DFT results

| Formula | Symmetry | System | Theory | Cell volume per atom [Å^3/atom] | experiment |
|---|---|---|---|---|---|
| monoclinic W<sub>2</sub>SSe<sub>3</sub> | P2/m | +1% biaxial strain in the (001) plane | GFN1-xTB (tight binding) | 18.7 | - |
| monoclinic Li<sub>4</sub>AgF<sub>5</sub> | C2/m | +0.75% biaxial strain in the (001) plane | PBEsol | 9.8 | - |
| C15 CaRh<sub>2</sub> | - | at 10 GPa | WC | 16.4 | - |
| orthorhombic CdHg<sub>2</sub>ZnTe<sub>4</sub> | Pmm2 | +2.4% uniaxial strain along [001] | rev-vdW-DF2 | 34.8 | - |
| tetragonal Mn<sub>4</sub>Co<sub>4</sub>CN | P4/mmm | at 1.5 GPa | MACE-MPA-0 (machine-learned potential) | 10.4 | - |
| In5GaP6 | P-4m2 | +1% uniaxial strain along [001] | PBEsol | 24.5 | - |
| hexagonal V<sub>2</sub>N | - | - | PBEsol | 10.2 | - |
| WMoSe4 | P-6m2 | +3.6% biaxial strain in the (0001) plane | PBE+D3(BJ) | 21.0 | - |
| SiO2 | P6222 | -1.2% biaxial strain in the (10-10) plane | non-SCC DFTB (tight binding) | 12.9 | unstrained SiO2 (P6222): volume = 13.23 Å³/atom (diffraction) |
| cubic perovskite CaMoO<sub>3</sub> | - | at 6 GPa | r²SCAN | 11.8 | CaMoO3 (Pnma) at ambient pressure: volume = 11.84 Å³/atom (diffraction) |
| trigonal TaSn<sub>2</sub>Se<sub>6</sub> | P-3m1 | +2% biaxial strain in the (0001) plane | optB88-vdW | 26.6 | - |
| InSb | R-3m | at 2 GPa | BLYP | 30.4 | InSb (F-43m) at ambient pressure: volume = 33.98 Å³/atom (diffraction) |
| trigonal Cu<sub>2</sub>CdSnO<sub>4</sub> | P-3m1 | +3.6% biaxial strain in the (0001) plane | PET-OMat-S (machine-learned potential) | 15.8 | - |
| dolomite-type SrB<sub>2</sub>SnO<sub>6</sub> | R-3 | - | MACE-MPA-0 (machine-learned potential) | 12.3 | volume = 11.82 Å³/atom (diffraction) |
| cubic AlGa<sub>3</sub>Bi<sub>4</sub> | P-43m | - | PET-MAD-S 1.6 (machine-learned potential) | 32.2 | - |
| Ru2IrCuAl4 | Pmmm | +1.5% biaxial strain in the (100) plane | SevenNet-l3i5 (machine-learned potential) | 13.6 | - |
| tetragonal LiInO<sub>2</sub> | - | +1.2% biaxial strain in the (001) plane | AM05 | 11.3 | - |
| monoclinic HfZrTi<sub>2</sub>O<sub>8</sub> | Pm | +1% biaxial strain in the (001) plane | MACE-MPA-0+D3(BJ) (machine-learned potential) | 11.7 | - |
| tetragonal HfTiN<sub>2</sub> | P4/mmm | at 10 GPa | PBEsol | 10.1 | - |
| LiPdGa2 | Fm-3m | at 5 GPa | PET-MAD-S 1.6 (machine-learned potential) | 13.6 | LiPdGa2 (Fm-3m) at ambient pressure: volume = 13.87 Å³/atom (diffraction) |
| IrNiSi2 | Pmn21 | -1.5% biaxial strain in the (001) plane | PET-OMAD-S (machine-learned potential) | 12.9 | - |
| rhombohedral InBP<sub>2</sub> | R3m | +1% biaxial strain in the (0001) plane | LDA | 17.8 | - |
| LaNiO3 | R-3c | - | PBEsol | 10.9 | volume = 11.25 Å³/atom (diffraction) |
| orthorhombic SnSi<sub>3</sub>O<sub>8</sub> | Immm | +1.5% biaxial strain in the (010) plane | r2SCAN+D3(BJ)-ATM | 9.0 | - |